DFT results

We ran PBEsol on Cr2ZrTiN4 in Pmm2 and found that its volume per atom is 9.6 Å3/atom.
We ran PBEsol on B2 PdMn and found that its theoretical density is 9.443 g/cm³, its average nearest-neighbor distance is 2.641 angstrom, its a is 3.050 angstrom and its average of the 8 shortest interatomic distances from the Pd site is 2.641 angstrom. Experimentally, PdMn (Pm-3m) has a = 3.15 Å (diffraction).
When ordered Cd$_{0.875}$Hg$_{0.125}$Te in Cm, no. 8 is calculated with Stillinger-Weber (force field), the Voigt–Reuss–Hill shear modulus is 19.20 GPa and the Hill-averaged Young's modulus is 50.08 GPa.
We ran PBEsol on TaSiGe2 in R3m and found that its volume per atom is 22.6 Å3/atom.
We ran SevenNet-l3i5 (machine-learned potential) on CsPbI$_{3}$ (caesium lead triiodide) in I4/mcm, no. 140 (uniaxial strain ∥ [100]: +3.6%) and found that its E$_{strained}$ − E$_{unstrained}$ is 1.665 meV/atom and its uniaxial stress (tension positive) is 0.307 GPa.
When cubic diamond (carbon) is calculated with PET-MAD-S 1.6 (machine-learned potential) (remark: without LO-TO splitting), the highest phonon wavenumber at q = 0 (without LO–TO splitting) is 1264 cm⁻¹. In experiments on it, the highest zone-centre phonon is 1332 cm⁻¹ (diamond, single crystal, T2g, Raman).
When ordered Zr$_{0.25}$Ti$_{0.75}$Si in Pm, no. 6 (ε$_{biax}$ = -3% in the (001) plane) is calculated with PBE, the longest Si bond length in the first coordination shell is 2.885 angstrom and the strain perpendicular to the (001) plane is 2.865 %.
When a 2D sheet of cadmium lead oxide (CdPb$_{5}$O$_{6}$) (ΔL/L$_{0}$ = +1% along the in-plane direction orthogonal to a shortest lattice vector, other dimensions clamped) is calculated with PET-MAD-S 1.6 (machine-learned potential), the E$_{strained}$ − E$_{unstrained}$ is 0.373 meV/atom and the uniaxial membrane stress (negative in compression) is 0.294 N/m.
When indium aluminum gallium selenide (In$_{2}$AlGaSe$_{6}$) in P$\bar{6}$m2, no. 187 is calculated with SevenNet-0 (machine-learned potential), the volume per atom is 25.4 Å3/atom.
We ran SevenNet-l3i5 (machine-learned potential) on WP (tungsten monophosphide) in P$\bar{6}$m2, no. 187 (+2% [11$\bar{2}$0] uniaxial strain, lateral dimensions fixed) and found that its E$_{strained}$ − E$_{unstrained}$ is 4.439 meV/atom and its uniaxial stress (tension positive) is 4.856 GPa.
We ran rVV10 on ordered W$_{0.5}$Mo$_{0.5}$S$_{3}$ in Amm2, no. 38 (ε$_{biax}$ = +4.5% in the (001) plane) and found that its longest W bond length in the first coordination shell is 2.468 angstrom and its strain perpendicular to the (001) plane is -9.415 %.
When SrTeO$_{3}$ (strontium tellurite) in P2$_{1}$/m, no. 11 is calculated with r2SCANh, the calculated E$_{g}$ (direct) is 2.606 eV.
When CuPSe$_{2}$ in R3m, no. 160 is calculated with PBE, the a is 4.257 angstrom, the unit cell dimension c is 17.18 angstrom, the theoretical density is 4.665 g/cm³ and the average nearest-neighbor distance is 2.357 angstrom.
We ran mBJ on strontium hafnium lead oxide (Sr$_{2}$HfPbO$_{6}$) in P4/mmm, no. 123 and found that its calculated E$_{g}$ (direct) is 3.300 eV.
When ZnCdSSe in Pm, no. 6 (uniaxial strain ∥ [010]: -2%) is calculated with r²SCAN, the calculated E$_{g}$ (direct) is 1.321 eV. As measured, Cd0.5Zn0.5S0.5Se0.5 (wurtzite, P63mc) has a band gap of 2.43 eV (film, 300 K, optical transmission).
We ran PBEsol on Co2NiCu in Pmm2 (-1.2% biaxial strain in the (001) plane) and found that its volume per atom is 10.5 Å3/atom.
We ran r²SCAN on ZrO$_{2}$ (zirconium(IV) oxide) in P4$_{2}$/nmc, no. 137 (uniaxial strain ∥ [110]: +2.4%) and found that its CBM effective mass is 0.80 mₑ.
When BiFeO3 in R3c (spins alternating (0001) planes) is calculated with r²SCAN, the maximum atom-resolved spin moment is 3.944 μB. In experiments on BiFeO3 (R3c), the ordered moment is 3.8 μB (for Fe, approximate).
When chalcopyrite CuGaSe2 in I-42d is calculated with r2SCAN+D4, the calculated E$_{g}$ (direct) is 0.626 eV. Experimentally, it has a band gap of 1.68 eV (bulk).
When Ta$_{2}$W$_{2}$Ge$_{3}$Si$_{5}$ in Pm, no. 6 is calculated with BLYP (remark: doubtful: it includes the strain energy of another functional's geometry), the formation energy is 0.14 eV/atom.
When indium copper oxide (InCuO) in Cmme, no. 67 is calculated with PBEsol, the DOS within ~0.4 eV of E$_{F}$ is 0.145 states/eV per atom.
We ran r2SCAN+rVV10 on orthorhombic Mo3ReS8 in Imm2 ((001) in-plane biaxial strain of +2%) (remark: doubtful) and found that its DOS within ~0.4 eV of E$_{F}$ is 0.244 states/eV per atom.
When LaScNb2O8 in I-4 is calculated with RPBE (remark: doubtful), the hole effective mass (harmonic mean over directions) is 1.821 mₑ.
When Ga6As2PSb3 in P31m (on the lattice of Al6As2PSb3) is calculated with SevenNet-l3i5 (machine-learned potential), the softest optical mode frequency at q = 0 (negative if unstable) is 59.41 cm⁻¹.